Calculated properties

## Ga4AlAs4Sb (R3m, No. 160), (11-20) surface, 8.1 Å thin film
hybrid DFT (HSE06) results
theoretical smallest direct gap: 1.869 eV

## Hf3TiS2Se6 (C2, No. 5), free-standing 2D crystal, 1-layer
HSEsol results
theoretical smallest direct gap: 0.908 eV

## Cu2CrSe4 (P-42m, No. 111), free-standing 2D crystal, 1-layer
DFT (LDA) results
remark: doubtful: the gap is so narrow that the bands may be crossed or inverted
theoretical smallest direct gap: 0.516 eV

## SnSi3 (Imm2), (010) surface, 13.2 Å film, hydrogen-capped
hybrid DFT (HSE06) results
theoretical smallest direct gap: 0.875 eV

## HgZn2S3 (P2_1, No. 4), (110) surface, 3.8 Å thin film
DFT (LDA) results
theoretical smallest direct gap: 2.275 eV

## YBiO4 (C2/c), (010) surface, 5.5 Å film
DFT (r2SCAN) results
theoretical smallest direct gap: 1.845 eV

## SrZnO2 (Pnma, No. 62), (010) surface, 8.3 Å thin film
hybrid DFT (HSE06) results
theoretical smallest direct gap: 2.954 eV
measured: SrZnO2 (Pnma): band gap 3.95 eV (nanostructure, optical absorption edge)

## BaTeO4 (P2_1/c, No. 14)
PBEsol+D3(BJ) results
theoretical smallest direct gap: 2.452 eV

## Ca2HgSn (Fm-3m, No. 225), (110) surface, 10.7 Å thin film
hybrid DFT (HSE06) results
theoretical smallest direct gap: 0.428 eV

## BaWN3 (C2/m, No. 12), (010) surface, 7.7 Å thin film
hybrid DFT (HSE06) results
theoretical smallest direct gap: 1.864 eV

## SiGe (P2_1/m, No. 11), (010) surface, 7.8 Å thick hydrogen-passivated film
hybrid DFT (HSE06) results
theoretical smallest direct gap: 1.794 eV

## YPSe4 (P-1, No. 2), free-standing 2D crystal, 2 layers thick
HSE06+D3(BJ) results
theoretical smallest direct gap: 2.163 eV

## RbAgF2 (R-3m, No. 166), (10-10) surface, 4.7 Å thin film
HSE03 results
theoretical smallest direct gap: 3.283 eV

## CuAl2AsSe2 (I-4m2, No. 119), (100) surface, 7.9 Å thin film
PBEsol+D3(BJ) results
remark: doubtful: the gap is so narrow that the bands may be crossed or inverted
theoretical smallest direct gap: 0.222 eV

## HgZn4Te5 (Imm2), (010) surface, 10.9 Å film
hybrid DFT (HSE06) results
theoretical smallest direct gap: 1.910 eV

## HgIn2PbCl4 (C2/m, No. 12), (010) surface, 10.8 Å thin film
GAM results
theoretical smallest direct gap: 1.883 eV

## Li2PtH6 (Fm-3m, No. 225)
GLLB-SC results
theoretical smallest direct gap: 6.193 eV

## Sr2ZrSnO6 (P2_1/c, No. 14), (010) surface, 8.7 Å thin film
HISS results
theoretical smallest direct gap: 4.952 eV

## Sr2SbBr (R-3m, No. 166), (11-20) surface, 11.9 Å thin film
LAK results
theoretical smallest direct gap: 1.031 eV

## ZrBrCl (R3m, No. 160), free-standing 2D crystal, 2 layers thick
N12-SX results
theoretical smallest direct gap: 1.731 eV

## Sr2NH (R-3m), (11-20) surface, 13.2 Å film
PBEsol+D3(BJ) results
theoretical smallest direct gap: 1.128 eV

## RbCaCl3 (I4/mcm, No. 140), (100) surface, 7.4 Å thin film
hybrid DFT (HSE06) results
theoretical smallest direct gap: 6.210 eV

## Tl2HgBr4 (C2/m, No. 12), (001) surface, 14.8 Å thin film
DFT (LDA) results
theoretical smallest direct gap: 2.093 eV

## InAlTe3 (P2_1/c, No. 14), (010) surface, 4.1 Å thin film
hybrid DFT (HSE06) results
theoretical smallest direct gap: 2.475 eV

## K3LaBr6 (R-3), (11-20) surface, 8.2 Å film
rev-vdW-DF2 results
theoretical smallest direct gap: 4.026 eV

## thenardite-type Cd2SiO4, (001) surface, 8.9 Å thin film
r²SCAN+D3(BJ)-ATM results
theoretical smallest direct gap: 1.803 eV

## KNa4I5 (I4/mmm), (100) surface, 9.3 Å film
DFT (r2SCAN) results
theoretical smallest direct gap: 3.926 eV

## Cd2HgS2Te (Imm2)
hybrid DFT (HSE06) results
theoretical smallest direct gap: 0.885 eV

## SrNiTeO6 (P312, No. 149)
DFT (PBEsol) results
theoretical smallest direct gap: 1.200 eV

## InP, (110)-oriented film, thickness ~10 Å, Sb replacing the outermost P atoms
hybrid DFT (HSE06) results
theoretical smallest direct gap: 1.132 eV

## RbBeI3 (C2/m, No. 12)
hybrid DFT (HSE06) results
theoretical smallest direct gap: 4.978 eV

## YAgSSe (P2_1, No. 4)
N12-SX results
theoretical smallest direct gap: 1.946 eV
hole mass (harmonic mean over directions): 0.524 m_e